First-principles data

Within DFT (LDA), Zr2CoAl8 [P4/mmm] is found to have an average volume per atom of 15.8 Å³ per atom.

Within SevenNet-l3i5 (machine-learned potential), HfCuAl [P-6m2] is found to have an average volume per atom of 16.6 Å³ per atom.

Ga3N2P [I-4m2] was studied in DFT-HSE06, where its average volume per atom equals 14.0 Å³ per atom.

Within EAM (force field), Pt2Ag5 [C2/m] is found to have an average volume per atom of 15.9 Å³ per atom.

Within PET-OMAD-S (machine-learned potential), Ga3Al2P3As2 [R3m] is found to have an average volume per atom of 21.2 Å³ per atom.

Mg2Si2PSbAs2 [C2] (-3% biaxial strain in the (001) plane) was studied in DFT-r2SCAN, where its average volume per atom equals 23.3 Å³ per atom.

Within revTPSS, beta-nickel monoaluminide (-2% uniaxial strain along [110]) is found to have an average volume per atom of 11.6 Å³ per atom. Measurements on unstrained NiAl (Pm-3m) find a volume of 11.96 Å³/atom (diffraction).

PtNi2Si2 [P4/mbm] was studied in DFT-r2SCAN, where its average volume per atom equals 12.1 Å³ per atom.

Within DFT-r2SCAN, RbLiTeBr6 [P312] is found to have an average volume per atom of 36.8 Å³ per atom.

V3C2Si [P6_3/mmc] was studied in r²SCAN+SOC, where its average volume per atom equals 10.5 Å³ per atom.

nickel titanium (TiNi) [Pnma] was studied in DFT-PBEsol, where its average volume per atom equals 13.1 Å³ per atom. Experimentally, TiNi (P21/m) has a volume of 13.70 Å³/atom (diffraction).

BaZn [Pm-3m] was studied in MACE-MPA-0 (machine-learned potential), where its average volume per atom equals 34.6 Å³ per atom.

Within DFT-PBEsol, SrGe2Bi [P4/mmm] is found to have an average volume per atom of 24.7 Å³ per atom.

PbSiN2 [I-42d] was studied in DFT-HSE06, where its average volume per atom equals 13.5 Å³ per atom.

NiAlP [F-43m] was studied in MACE-MPA-0 (machine-learned potential), where its average volume per atom equals 13.8 Å³ per atom.

Pb2GeSn [P3m1] (-2.4% biaxial strain in the (0001) plane) was studied in DFT-HSE06, where its average volume per atom equals 33.8 Å³ per atom.

Mn6InGaC2 [Fm-3m] was studied in HISS, where its average volume per atom equals 14.9 Å³ per atom.

niobium oxydibromide (NbOBr2) [C2] was studied in DFT (LDA), where its average volume per atom equals 21.8 Å³ per atom.

MnZn3Se4 [P-42m] was studied in DFT-PBEsol, where its average volume per atom equals 22.7 Å³ per atom.

ScMnFe4 [F-43m] was studied in GAM, where its average volume per atom equals 14.6 Å³ per atom.

Nb3MoRu2 [P4/mmm] was studied in DFT-r2SCAN, where its average volume per atom equals 16.1 Å³ per atom.

Within MACE-MPA-0 (machine-learned potential), rock salt indium(II) selenide [Fm-3m] is found to have an average volume per atom of 26.5 Å³ per atom.

Within HISS, WRu3Al2 [P4/mmm] (+1% biaxial strain in the (100) plane) is found to have an average volume per atom of 13.7 Å³ per atom.

Within r²SCAN+SOC, LaPt5P [P4/mmm] is found to have an average volume per atom of 17.3 Å³ per atom.

RbBiSTe [R3m] was studied in PET-OMat-S (machine-learned potential), where its average volume per atom equals 34.5 Å³ per atom.

ZrPtSe2Te2 [Pm] was studied in BEEF-vdW, where its average volume per atom equals 27.3 Å³ per atom.

Pb2Sn2Se2STe [Cm] (+3% biaxial strain in the (001) plane) was studied in PET-OMat-S (machine-learned potential), where its average volume per atom equals 30.6 Å³ per atom.

Within DFT-HSE06, SnB2TiS6 [R-3] (+0.5% biaxial strain in the (0001) plane) is found to have an average volume per atom of 20.3 Å³ per atom.

Y2InSc3O6 [C2/m] was studied in HISS, where its average volume per atom equals 16.1 Å³ per atom.

Within DFT (LDA), Cu3Au-type TaIr3 (at 2 GPa) is found to have an average volume per atom of 14.4 Å³ per atom. Experimentally, TaIr3 (Pm-3m) at ambient pressure has a volume of 14.67 Å³/atom (diffraction).

Within DFT-r2SCAN, MgHfSiO5 [Cc] is found to have an average volume per atom of 12.2 Å³ per atom.

Within r²SCAN+rVV10, WMo2STe3Se2 [Cm] (-1.5% biaxial strain in the (001) plane) is found to have an average volume per atom of 22.8 Å³ per atom.